Sr1 Te2 (Pa-3) was studied in PBE, where its unit-cell edge length a equals 7.933 angstrom, its mass per unit volume equals 4.561 g cm⁻³, its ⟨d_NN⟩ equals 2.977 angstrom and its minimum nearest-neighbour distance equals 2.784 angstrom.
An Au_Ag center in Ag1 Al2 Cu1 (P4mm) (1 out of 8) was studied in PBEsol, where its unit-cell edge length a equals 2.816 angstrom, its length of lattice vector c equals 7.513 angstrom, its average distance from the dopant site to its 12 nearest neighbors equals 2.778 angstrom and its relative change in volume per atom equals 0.032 %.
Pb substituting for Al in InAlSb2 (R3m) (1 in 7) was studied in LDA, where its unit-cell edge length a equals 4.494 angstrom, its length of lattice vector c equals 21.89 angstrom, its average distance from the dopant site to its 4 nearest neighbors equals 2.950 angstrom and its relative change in volume per atom equals 2.478 %.
A Nb_W center in O3 W1 (Im-3) (12.5% Nb-doped) was studied in PBE, where its unit-cell edge length a equals 7.697 angstrom, its average distance from the dopant site to its 6 nearest neighbors equals 1.966 angstrom and its relative change in volume per atom equals 1.123 %.
A Ge_Sn center in rutile SnO2 (1 out of 8) was studied in PBEsol, where its unit-cell edge length a equals 4.735 angstrom, its length of lattice vector c equals 3.174 angstrom, its average distance from the dopant site to its 6 nearest neighbors equals 1.942 angstrom and its relative change in volume per atom equals -2.862 %.
Ga1 In1 P1 Sb1 (R3m) was studied in PBE, where its unit-cell edge length a equals 4.287 angstrom, its length of lattice vector c equals 21.42 angstrom, its mass per unit volume equals 4.929 g cm⁻³, its ⟨d_NN⟩ equals 2.594 angstrom and its minimum nearest-neighbour distance equals 2.557 angstrom.
Within r2SCAN, an As_Si center (next to 6 Ni and 4 Si) in ordered NiGe0.25Si0.75 (Pmm2) (16.7% As-doped) is found to have a unit-cell edge length a of 3.213 angstrom, a length of lattice vector b of 6.414 angstrom, a length of lattice vector c of 4.689 angstrom, an average distance from the dopant site to its 10 nearest neighbors of 2.543 angstrom and a relative change in volume per atom of 2.549 %.
Within PBE+D3(BJ), an As_S center (next to 3 V) in Mo1 S4 V1 (P-6m2) (1 out of 16) is found to have a unit-cell edge length a of 3.147 angstrom, a length of lattice vector c of 11.78 angstrom, an average distance from the dopant site to its 3 nearest neighbors of 2.502 angstrom and a relative change in volume per atom of -0.162 %.
Within r²SCAN+D3(BJ), In1 Sb3 Te6 (R3m) is found to have a unit-cell edge length a of 4.279 angstrom and a length of lattice vector c of 61.16 angstrom.
ordered Ge0.4Si0.6 (C2/m) was studied in PBE, where its unit-cell edge length a equals 13.09 angstrom, its length of lattice vector b equals 3.947 angstrom, its length of lattice vector c equals 9.668 angstrom and its angle between the a and c axes of the conventional cell equals 119.5 °.
rock-salt BaO was studied in r2SCAN, where its unit-cell edge length a equals 5.584 angstrom, its mass per unit volume equals 5.850 g cm⁻³, its ⟨d_NN⟩ equals 2.792 angstrom and its minimum nearest-neighbour distance equals 2.792 angstrom. When BaO (Fm-3m) is measured, a = 5.52 Å and the density is 5.992 g/cm³ (cubic, single crystal, 298 K).
Within PBEsol, Au1 Fe6 Pt1 (P4/mmm) is found to have a unit-cell edge length a of 3.698 angstrom and a length of lattice vector c of 7.377 angstrom.
A Zr_Ti center in Cu1 Sb1 Ti1 (P63/mmc) (1 out of 12) was studied in PBE, where its unit-cell edge length a equals 4.530 angstrom, its length of lattice vector c equals 5.825 angstrom, its average distance from the dopant site to its 14 nearest neighbors equals 3.016 angstrom and its relative change in volume per atom equals 0.990 %.
Within PBEsol, a B_Si center (next to 4 Si) in ordered Si0.5Ge0.5 (P-3m1) (-1.2% biaxial strain in the (0001) plane, 1/16 doping) is found to have a unit-cell edge length a of 3.869 angstrom, a length of lattice vector c of 12.84 angstrom, an average distance from the dopant site to its 4 nearest neighbors of 2.107 angstrom and a relative change in volume per atom of -0.983 %.
Within r2SCAN, B4 Cd1 Sn1 (Pmmm) is found to have a unit-cell edge length a of 3.114 angstrom, a length of lattice vector b of 4.232 angstrom and a length of lattice vector c of 5.412 angstrom.
Within PBE, Ge3 Ir1 La1 (I4mm) is found to have a unit-cell edge length a of 4.474 angstrom, a length of lattice vector c of 10.17 angstrom, a mass per unit volume of 8.954 g cm⁻³, a ⟨d_NN⟩ of 2.610 angstrom and a minimum nearest-neighbour distance of 2.420 angstrom. Experimentally, it has a = 4.434 Å (single crystal, 300 K, single-crystal X-ray diffraction).
B2 MgAg (Pm-3m) was studied in PBEsol, where its unit-cell edge length a equals 3.283 angstrom, its mass per unit volume equals 6.202 g cm⁻³, its ⟨d_NN⟩ equals 2.843 angstrom and its minimum nearest-neighbour distance equals 2.843 angstrom. In the lab, it shows a = 3.23 Å (diffraction) and a density of 6.033 g/cm³ (beta', single crystal, 300 K).
Co1 Si1 Ti1 (P31m) was studied in r2SCAN, where its unit-cell edge length a equals 5.976 angstrom and its length of lattice vector c equals 3.705 angstrom.
AlGaAs2 (I-4m2) was studied in PBEsol, where its unit-cell edge length a equals 8.052 angstrom and its length of lattice vector c equals 11.35 angstrom.
Si substituting for Ga in GaAlN2 (P3m1) (1 in 9) was studied in LDA, where its unit-cell edge length a equals 3.124 angstrom, its length of lattice vector c equals 5.063 angstrom, its average distance from the dopant site to its 4 nearest neighbors equals 1.769 angstrom and its relative change in volume per atom equals 0.072 %.
Within PBEsol, a (10-10) film of N1 Ta1 (approximately 8 Å thick) is found to have a unit-cell edge length a of 2.896 angstrom, a length of lattice vector b of 5.179 angstrom, a ⟨d_NN⟩ of 2.077 angstrom and a z_max − z_min of the atomic positions of 5.603 angstrom.
BaHfZn2 (P4/mmm) was studied in PBE, where its unit-cell edge length a equals 3.503 angstrom, its length of lattice vector c equals 7.784 angstrom, its mass per unit volume equals 7.764 g cm⁻³, its ⟨d_NN⟩ equals 3.019 angstrom and its minimum nearest-neighbour distance equals 2.863 angstrom.
A N_O center (site 2 of 3) in ordered Ge0.25Si0.75O2 (C2/m) (12.5% N-doped) was studied in PBEsol, where its unit-cell edge length a equals 8.545 angstrom, its length of lattice vector b equals 5.512 angstrom, its length of lattice vector c equals 4.267 angstrom, its average distance from the dopant site to its 3 nearest neighbors equals 1.838 angstrom and its relative change in volume per atom equals 1.663 %.
Within PBE, Ge1 O8 Si1 Zn4 (I-4) is found to have a unit-cell edge length a of 7.169 angstrom and a length of lattice vector c of 6.626 angstrom.